Computed values

orthorhombic Ca3Pt2Rh2Ge4 [Immm, orthorhombic], neutral Pt-site vacancy, relative to the pure elements, supercell of 33 atoms; DFT (PBEsol); defect formation energy 1.87 eV
orthorhombic ScMo5 [Cmmm, orthorhombic], (010) slab, slab thickness = 9.6 Å; DFT (PBEsol); theoretical energy gap 0.00 eV
Y2CoNiB2N2 [P-4m2], Mn substituting for Co, 1 in 4; DFT (PBEsol); DOS near EF (about ±0.4 eV) 0.280 states/eV per atom
double perovskite Sr2AlTaO6 [Fm-3m]; r2SCAN meta-GGA; a-axis length 7.794 angstrom [experimental value: a = 7.795 Å (polycrystal)]
tetragonal V2Ir3Al [P4/mmm, tetragonal], Ga substituting for Al, 1 out of 4; DFT (PBEsol); substitution energy 0.88 eV
trigonal Fe2Co3Pt [P-3m1, trigonal], neutral Co-site vacancy (14-fold site), relative to the pure elements, supercell of 36 atoms; DFT (PBEsol); defect formation energy 1.90 eV
tetragonal Cu2InAlTe4 [I-4, tetragonal], Ge substituting for In, 1 out of 5; r2SCAN meta-GGA (remark: doubtful: the run may have ended in a false, metastable or unconverged electronic or spin state); cell spin magnetic moment 0.256 Bohr magnetons; maximum site-projected spin moment 0.025 Bohr magnetons
tetragonal Zr2VPt [P4/mmm, tetragonal]; r²SCAN+rVV10; DOS near EF (about ±0.4 eV) 1.007 states/eV per atom
orthorhombic Ba2ZnBi2 [Ibam, orthorhombic]; r²SCAN+D3(BJ); mean atomic volume 37.2 A^3/atom [experimental value: volume 36.96 Å³/atom (200 K, diffraction)]
antifluorite dimagnesium plumbide, Cu substituting for Mg, 1 out of 16; r2SCAN meta-GGA; a-axis length 6.785 angstrom; average distance from the dopant site to its 4 nearest neighbors 2.880 angstrom; ΔV/V (per-atom volumes) -1.530 %
orthorhombic SnPtS2Te2 [Imm2, orthorhombic], (110) slab, slab thickness = 10.8 Å; WC; EA 4.89 eV
orthorhombic LaY3Sb3Bi [Immm, orthorhombic]; MACE-MPA-0 (machine-learned potential); bulk elastic modulus 55 GPa
tetragonal BaMgZnGa2 [I-4m2, tetragonal], Al substituting for Ga, doped with 25% aluminum; MS1; DOS near EF (about ±0.4 eV) 0.481 states/eV per atom
Ag4TeSeS6 [P1]; TPSS (remark: doubtful: it includes the strain energy of another functional's geometry); ΔH_mix relative to Ag2TeS3 (Cc) and Ag2SeS3 (Cc) 2.016 meV atom⁻¹
ilmenite-type MgGeO3 [R-3], Co substituting for Ge, 1 in 14; r2SCAN meta-GGA; cell spin magnetic moment 5 Bohr magnetons; maximum site-projected spin moment 3.228 Bohr magnetons
tetragonal LaCoPdSb2 [P4/nmm, tetragonal], (110) slab, slab thickness = 4.5 Å; r2SCAN meta-GGA; E_vac − EF 3.82 eV
tetragonal Zr3Fe2Rh [P4/mmm, tetragonal], neutral Rh-site vacancy, cell size N_atoms = 24; r²SCAN+rVV10; DOS near EF (about ±0.4 eV) 0.736 states/eV per atom; spin polarisation in the vicinity of the Fermi level -5.33 %; cell spin magnetic moment 5.06 Bohr magnetons; maximum site-projected spin moment 1.701 Bohr magnetons
Y6As5Bi [C2/m]; vdW-DF3-opt2; theoretical energy gap 0.00 eV
EuPtGe3 [I4mm]; DFT (PBEsol); mean atomic volume 19.6 A^3/atom [experimental value: volume 20.05 Å³/atom (293 K, diffraction)]
orthorhombic V2AlFe5 [C222, orthorhombic]; MACE-MPA-0 (machine-learned potential); highest phonon frequency at q = 0 for the cell used in the calculation 332.9 cm^-1
tetragonal K2Ca2PAs [P4mm, tetragonal], Si substituting for As, 1 out of 4; DFT (PBEsol); cell spin magnetic moment 1 Bohr magnetons; maximum site-projected spin moment 0.423 Bohr magnetons
orthorhombic AuSnBi2 [Pmmn, orthorhombic]; optB88-vdW (remark: doubtful: it includes the strain energy of another functional's geometry); formation energy 0.07 eV per atom
Ti2PtSi2 [P4/mbm], neutral B interstitial, 30-atom cell, from the pure elements; optB88-vdW (remark: doubtful: it includes the strain energy of another functional's geometry); defect formation energy 0.98 eV
Fe5Ir7 [Cmmm]; DFT (PBEsol) (remark: not the ground state); total magnetic moment per atom 0.70 μB per atom